DFT results

Formula	Space group	System	Theory	Calculated energy gap [eV]	experiment
indium gold iodide InAuI2	No. 12	+1% strain applied along the [100] axis	HSE06	1.26	-
Zr3Ti3MgSe2	P-62m	-	rev-vdW-DF2	0.00	-
zinc zirconium fluoride ZnZrF6	No. 148	-	HSE06	8.78	-
tetragonal Ba2YTaO6	-	-	r2SCAN	4.09	Ba2YTaO6 (Fm-3m): band gap = 4.6 eV (powder, diffuse reflectance)
Zr-Zn-Ga compound ZrZnGa	No. 12	-	PBEsol	0.00	-
Bi2SeSTe	No. 8	-	OFR2	1.06	-
Ti4CdC2P	P-6m2	-	HSE06	0.00	-
W-Pt-In compound WPt3In2	No. 123	at the lattice parameters of WNi3In2	HSE06	0.00	-